formula & symmetry & case & functional & remark & result & experimental value \\
\hline
HfTiO4 & I41/amd, #141 & (110)-oriented surface, thickness t = 7.1 Å & GGA-PBEsol & - & surface energy 1.01 J/m² & - \\
GeSi2 & P3m1, #156 & (11-20)-oriented surface, H-passivated thin film, t = 5.8 Å & r²SCAN & - & electron affinity 3.15 eV & - \\
VSn2MoO8 & Imm2, #44 & - & DFT-LDA & - & volume 11.3 Å³ per atom & - \\
Ta3NbS8 & P-3m1, #164 & two-dimensional crystal, 1 monolayer & r2SCAN+SOC & - & work function 5.27 eV & - \\
MgSnN2 & R3m, #160 & (11-20)-oriented surface, thickness t = 3.4 Å & HSE & - & calculated smallest direct gap 2.398 eV & bulk MgSnN2 (alloy, Fm-3m): band gap = 2.3 eV \\
PtTe & R-3m, #166 & - & GGA-PBE & - & density of states within about 0.4 eV of the Fermi level 0.469 states/eV per atom & - \\
HgGa2Te4 & I-42m, #121 & - & PET-OMAD-S (machine-learned potential) & - & shear modulus (Hill average) 13.07 GPa; Young's modulus (Hill average) 34.75 GPa; elastic constant C11 51.66 GPa; elastic constant C12 36.16 GPa; elastic constant C13 23.33 GPa; elastic constant C33 42.34 GPa & - \\
KRbHfCl6 & F-43m & - & GGA-PBE & - & highest zone-centre vibration of the computed cell 321.2 cm⁻¹; shear modulus (Hill average) 5.44 GPa; Young's modulus (Hill average) 13.97 GPa; Poisson's ratio (Hill average) 0.285; longitudinal speed of sound in a polycrystal 2.407 km/s; transverse speed of sound in a polycrystal 1.321 km/s & - \\
CdZn3S3Se & Cm, #8 & P at the S position (PS) (site 2 of 6), x_P = 8.33% & r²SCAN & doubtful & net spin moment of the cell 0.125 μB; largest spin moment on one atom 0.035 μB & - \\
2H-SnS2 & P-3m1 & sheet, 1 layer & r²SCAN & doubtful: it includes the strain energy of another functional's geometry & energy of formation -0.49 eV per atom & - \\
La2B3C & Amm2 & - & SevenNet-0 (machine-learned potential) & doubtful: the cell and its end members may not have kept one structure & energy of mixing from LaC2 and LaB2 in the I4/mmm structure -40.85 meV/atom & - \\
W4SeS7 & Cm & - & GFN1-xTB (tight binding) & - & calculated widest gap near the Fermi level 1.726 eV; calculated gap between filled and empty levels 1.726 eV & - \\
GeSi5C5Sn & P3m1, #156 & neutral missing Si atom (VSi) (site 2 of 5), 36 atoms/cell & GGA-PBEsol & - & mean outward shift of the defect site's first shell of neighbours 0.390 Å; largest shift of a host atom 0.432 Å & - \\
Ga3AsSb2 & P3m1, #156 & neutral As-on-Sb antisite (AsSb) (site 1 of 2), biaxial ε∥ = +3% in (0001) ({111} in cubic indices), 24 atoms/cell & rSCAN & doubtful & density of states within about 0.4 eV of the Fermi level 0.036 states/eV per atom & - \\
InGa2SbBi2 & P3m1, #156 & neutral Bi-on-In antisite (BiIn), 24 atoms/cell & r²SCAN & - & density of states within about 0.4 eV of the Fermi level 0.140 states/eV per atom & - \\
nadorite (PbSbO2Cl) & - & (100)-oriented surface, thickness t = 5.7 Å & HSE & - & calculated smallest direct gap 2.869 eV & - \\
GaAs & I-4m2, #119 & neutral native As interstitial (As_i), biaxially strained by -2% in the (001) plane, supercell of 32 atoms, arsenic-rich & DFT-LDA & doubtful: it includes the strain energy of another functional's geometry & defect formation energy 3.11 eV & - \\
SiMoN2H4 & Amm2, #38 & two-dimensional crystal, 2-layer-thick film & rev-vdW-DF2 & - & calculated smallest direct gap 1.974 eV & - \\
AlN & - & Si at the Al position (SiAl) in a sheet, 1/16 substitution & PET-OMat-S (machine-learned potential) & - & substitution energy 0.32 eV & - \\
Ir2Cl3Br3 & Pm, #6 & - & PBE0@PBE & - & calculated widest gap near the Fermi level 3.193 eV; calculated gap between filled and empty levels 3.193 eV & - \\
MoPO5 & P4/n, #85 & neutral missing Mo atom (VMo), 28 atoms/cell & GGA-PBEsol & - & calculated widest gap near the Fermi level 0.906 eV; calculated gap between filled and empty levels 0.297 eV & - \\
TiTaC2 & P4/mmm, #123 & Mn at the Ti position (MnTi), 1/8 substitution & GGA-PBEsol & - & substitution energy 3.20 eV & - \\
beta-SiC & - & Ga at the Si position (GaSi), 1/16 substitution & GGA-PBE & - & substitution energy 2.54 eV & - \\
Ni5Pd3Si2Ge6 & Pm & - & PET-OMat-S (machine-learned potential) & - & energy of formation -0.35 eV per atom & - \\
Hf2Zr2C3N & R-3m, #166 & Pb at the Hf position (PbHf), 1/8 substitution & GGA-PBEsol & - & substitution energy 7.60 eV & - \\
TiMoSe4 & P-6m2 & neutral Se vacancy (next to 3 Ti), 24-atom cell, from the pure elements & optB88-vdW & doubtful: it includes the strain energy of another functional's geometry & defect formation energy 1.51 eV & - \\
trigonal Te & - & (0001)-oriented surface, thickness t = 6.0 Å & PET-OMat-S (machine-learned potential) & - & surface energy 0.18 J/m² & - \\
BiSb3Te6 & Pm, #6 & - & PET-OMat-S+D3(BJ) (machine-learned potential) & - & energy of formation -0.15 eV per atom & - \\
rhombohedral WS2 & - & two-dimensional crystal, 1 monolayer & r2SCAN+rVV10 & - & mean electron mass 0.31 electron masses & - \\
InGaN2 & R-3m, #166 & Sc at the In position (ScIn), 1/7 substitution & GGA-PBE & - & lattice constant a 3.166 Å; lattice constant c 15.57 Å; mean distance from the doped site to its 6 nearest neighbours 2.283 Å; change in volume per atom -0.905 % & - \\
BaAgAs & P63/mmc, #194 & Si at the As position (SiAs), 1/8 substitution & GGA-PBE & - & calculated gap between filled and empty levels 0.000 eV & - \\
Ga5P2As2Sb & R3m, #160 & (11-20)-oriented surface, thickness t = 6.1 Å & DFT-LDA & doubtful: it includes the strain energy of another functional's geometry & surface energy 0.81 J/m² & - \\